Computed values

[r2SCAN+rVV10] Li2CrO2F [P-3m1] (remark: not the ground state): theoretical widest gap in the density of states around EF = 2.377 eV, theoretical energy gap between occupied and unoccupied states = 2.377 eV
[PBEsol] ordered Cd0.5Hg0.25Zn0.25Se [Amm2], neutral Hg vacancy defect, 32-atom simulation cell: theoretical widest gap in the density of states around EF = 0.374 eV, theoretical energy gap between occupied and unoccupied states = 0.000 eV
[HSE06] cubic perovskite strontium metasilicate, Ir-for-Si substitution, dopant: Ir, 12.5% (remark: doubtful: the cells may be in different spin or electronic states, so their differences needn't come from the stated change): theoretical widest gap in the density of states around EF = 2.548 eV, theoretical energy gap between occupied and unoccupied states = 1.234 eV, highest spin moment of any atom = 0.618 μ_B
[HSE06] K2MgCl2I2 [I4/mmm]: theoretical widest gap in the density of states around EF = 4.697 eV, theoretical energy gap between occupied and unoccupied states = 4.697 eV
[mBEEF] ordered Mg0.25Zn0.75S0.25Se0.75 [Cm]: theoretical widest gap in the density of states around EF = 2.502 eV, theoretical energy gap between occupied and unoccupied states = 2.502 eV
[optPBE-vdW] ordered Cd0.6Zn0.4S0.4Te0.6 [Imm2], neutral Cd vacancy defect (site 1 of 3), 30-atom simulation cell: theoretical widest gap in the density of states around EF = 0.500 eV, theoretical energy gap between occupied and unoccupied states = 0.500 eV
[HSE06] Ca2ZrPbO6 [R3], S-for-O substitution (site 1 of 2), substituted fraction x = 1/24: theoretical widest gap in the density of states around EF = 3.147 eV, theoretical energy gap between occupied and unoccupied states = 3.147 eV
[PBEsol] Cs2RuCl2Br4 [I4/mmm], neutral Cl vacancy, 36-atom cell (remark: doubtful: the result may have an error that comes from the set-up or the analysis): theoretical widest gap in the density of states around EF = 0.271 eV
[mBEEF] tetradymite-type Sb2SeTe2 [R-3m], Fe substituting for Sb, 1 in 14: theoretical widest gap in the density of states around EF = 0.248 eV, theoretical energy gap between occupied and unoccupied states = 0.248 eV; vs experiment: undoped Sb2SeTe2 (R-3m): band gap = 0.34 eV (296 K, optical transmission)
[HSE06] LiAuP2 [C2/m], Sb-for-P substitution, dopant: Sb, 3.12%: theoretical widest gap in the density of states around EF = 0.753 eV, theoretical energy gap between occupied and unoccupied states = 0.753 eV
[DD-r2SCANH] ordered YSc2.5In0.5N4 [P4/mmm]: theoretical widest gap in the density of states around EF = 1.292 eV, theoretical energy gap between occupied and unoccupied states = 1.292 eV
[TASK] GaAl3As4 [Cm]: theoretical widest gap in the density of states around EF = 2.416 eV, theoretical energy gap between occupied and unoccupied states = 2.416 eV; vs experiment: Ga0.25Al0.75As (alloy, F-43m): band gap = 2.0 eV (300 K, indirect, Schottky barrier photoresponse)
[LDA] CsNa2H2F [Immm], neutral F vacancy defect, 30-atom simulation cell (remark: doubtful): theoretical widest gap in the density of states around EF = 0.320 eV
[HSE06] La2PdZnO6 [R-3]: theoretical widest gap in the density of states around EF = 3.022 eV, theoretical energy gap between occupied and unoccupied states = 3.022 eV
[PBEsol] zinc-blende cadmium telluride [F-43m], Gd-for-Cd substitution, substituted fraction x = 1/16: theoretical widest gap in the density of states around EF = 0.783 eV, theoretical energy gap between occupied and unoccupied states = 0.000 eV; vs experiment: undoped CdTe (F-43m): band gap = 1.5 eV (bulk)
[HSE06] Mg2ZnBN3 [P63/mmc]: theoretical widest gap in the density of states around EF = 2.092 eV, theoretical energy gap between occupied and unoccupied states = 2.092 eV
[r2SCANh] orthorhombic silicon diselenide: theoretical widest gap in the density of states around EF = 2.667 eV, theoretical energy gap between occupied and unoccupied states = 2.667 eV; vs experiment: SiSe2 (phase not stated): band gap = 2.4 eV
[r²SCAN] Ca2ZnTeO6 [R3], In-for-Ca substitution (site 1 of 2), substituted fraction x = 1/6: theoretical widest gap in the density of states around EF = 1.799 eV, theoretical energy gap between occupied and unoccupied states = 0.000 eV
[PBE0] HgRhF6 [R-3], Au substituting for Hg, 1 in 4 (remark: doubtful: the run may have ended in a false, metastable or unconverged electronic or spin state): theoretical widest gap in the density of states around EF = 1.315 eV, theoretical energy gap between occupied and unoccupied states = 0.000 eV
[HSE06] tetragonal silver indium sulfide, Se-for-In substitution, substituted fraction x = 1/8 (remark: doubtful: a hybrid seldom loses a moment, so this one has probably kept a false state from its start): theoretical widest gap in the density of states around EF = 1.115 eV, theoretical energy gap between occupied and unoccupied states = 0.000 eV, cell spin magnetic moment = 0.000 μ_B, highest spin moment of any atom = 0.000 μ_B; vs experiment: undoped AgInS2 (chalcopyrite, I-42d): band gap = 1.91 eV (300 K, direct, photoconductivity)
[GW (G₀W₀@r2SCAN)] PtSe2Br2, neutral Se-on-Br antisite in a sheet, 20-atom simulation cell: theoretical widest gap in the density of states around EF = 1.121 eV, theoretical energy gap between occupied and unoccupied states = 1.121 eV
[PBEsol] BeZn3S4 [P-43m], Cd-for-Zn substitution, substituted fraction x = 1/12: theoretical widest gap in the density of states around EF = 2.584 eV, theoretical energy gap between occupied and unoccupied states = 2.584 eV
[PBEsol] ordered In0.5Ga0.5S0.75Te0.25 [Pm], Hg-for-In substitution (6-fold site), substituted fraction x = 1/8 (remark: doubtful: it relaxed to a cell whose proportions differ from the given one's by over 8%): theoretical widest gap in the density of states around EF = 0.391 eV, theoretical energy gap between occupied and unoccupied states = 0.000 eV
[HSE06] PdSe6Cl2 [P21/c], As-for-Se substitution (site 1 of 3), substituted fraction x = 1/24: theoretical widest gap in the density of states around EF = 1.356 eV, theoretical energy gap between occupied and unoccupied states = 1.356 eV, cell spin magnetic moment = 1 μ_B, highest spin moment of any atom = 0.398 μ_B
[HSE06] Sr2H2BrI [P4mm]: theoretical widest gap in the density of states around EF = 4.530 eV, theoretical energy gap between occupied and unoccupied states = 4.530 eV
[evGW0@r2SCAN] MgCd5HgTe7 [P1]: theoretical widest gap in the density of states around EF = 1.453 eV, theoretical energy gap between occupied and unoccupied states = 1.453 eV
[r²SCAN] In2GaAlP4 [Amm2], neutral In vacancy, 32-atom cell: theoretical widest gap in the density of states around EF = 1.246 eV, theoretical energy gap between occupied and unoccupied states = 0.000 eV; vs experiment: undoped Al0.25Ga0.25In0.5P (alloy, F-43m): band gap = 2.25 eV (disordered alloy, at direct-indirect crossover composition)
[DSH] SrLuCuSe3 [Cmcm], S-for-Se substitution (5-fold site), substituted fraction x = 1/18: theoretical widest gap in the density of states around EF = 2.357 eV, theoretical energy gap between occupied and unoccupied states = 2.357 eV
[HSE06] FrSnTe3 [P-1]: theoretical widest gap in the density of states around EF = 1.467 eV, theoretical energy gap between occupied and unoccupied states = 1.467 eV
[rVV10] AuPSe4 [P-1], As-for-P substitution, substituted fraction x = 1/6: theoretical widest gap in the density of states around EF = 0.625 eV, theoretical energy gap between occupied and unoccupied states = 0.625 eV
[PBEsol] Ag2CuPS4 [I-4], Ge substituting for P, 1 in 4: theoretical widest gap in the density of states around EF = 1.079 eV, theoretical energy gap between occupied and unoccupied states = 0.000 eV
[GAM] SrBi2O6 [P-31m], Ba-for-Sr substitution, substituted fraction x = 1/6: theoretical widest gap in the density of states around EF = 1.349 eV, theoretical energy gap between occupied and unoccupied states = 1.349 eV; vs experiment: undoped SrBi2O6 (P-31m): optical gap = 1.93 eV (diffuse reflectance)